When niobium replacing titanium (Nb_Ti) (site 2 of 3) in Ti3HfC3N (space group R3m, #160) (on 1 of 12 sublattice sites) is calculated with PBE, the density of states within about 0.4 eV of the Fermi level is 0.214 states/eV per atom.

We ran PBE on spinel Rh2MgO4 and found that its highest zone-centre vibration of the computed cell is 590.9 cm⁻¹.

We ran PBEsol on the (11-20) surface of PdAu (space group R-3m) (4.2 Å film) and found that its mean distance to the nearest neighbour is 2.712 Å, its distance between the film's outermost nuclei is 2.772 Å and its shortest distance between two atoms is 2.604 Å.

We ran PBE on the (100) WHfO4 surface (space group Pmn21, #31) (t_film = 6.1 Å) and found that its computed smallest direct gap is 0.273 eV.

When the (110) InSc4N5 surface (space group I4/mmm, #139) (t_film = 9.1 Å) is calculated with PBE, the mean distance to the nearest neighbour is 2.207 Å, the distance between the film's outermost nuclei is 7.022 Å and the shortest distance between two atoms is 2.172 Å.

When the (001) CrTe surface (space group Fm-3m, #225) (t_film = 8.6 Å) is calculated with PBE, the surface energy is 0.3 J/m².

We ran BLYP on the (11-20) SnPb4S2Te3 surface (space group R-3m, #166) (t_film = 8.8 Å) and found that its electron affinity is 3.4 eV.

We ran r2SCAN on LiCa (space group P4/mmm) (remark: doubtful: it includes the strain energy of another functional's geometry) and found that its energy of mixing from Ca and Li in the Fm-3m structure is 1.966 meV/atom.

When the (11-20) Ga2PSb surface (space group R3m, #160) (t_film = 6.2 Å) is calculated with vdW-DF, the ionization potential is 4.9 eV.

We ran WC on a free-standing 2D crystal of Pt3TaS8 (remark: doubtful) and found that its density of states within about 0.4 eV of the Fermi level is 0.272 states/eV per atom.

When the (010) Cu5Pt surface (space group Cmmm, #65) (t_film = 10.8 Å) is calculated with r2SCAN, the work function is 4.5 eV.

We ran PET-OMAD-S (machine-learned potential) on zinc-blende ZnSe (space group F-43m) and found that its volume is 22 Å³ per atom. Measurements on it find a volume of 22.55 Å³/atom (diffraction).

When VTi2HfO8 (space group Pm, #6) is calculated with MACE-MPA-0 (machine-learned potential), the bulk modulus is 104 GPa.

We ran PET-OMat-S (machine-learned potential) on Ga4PAs2Sb (space group P-42m, #111) and found that its volume is 25 Å³ per atom.

When the (010) surface of TaNbO5 (space group P21/m) (7.7 Å film) is calculated with PBEsol, the ionization potential is 6.5 eV.

We ran WC on Hf2NiCu (space group Amm2) and found that its density of states within about 0.2 eV of the Fermi level is 0.970 states/eV per atom and its mean Fermi velocity is 2.208 10⁵ m/s.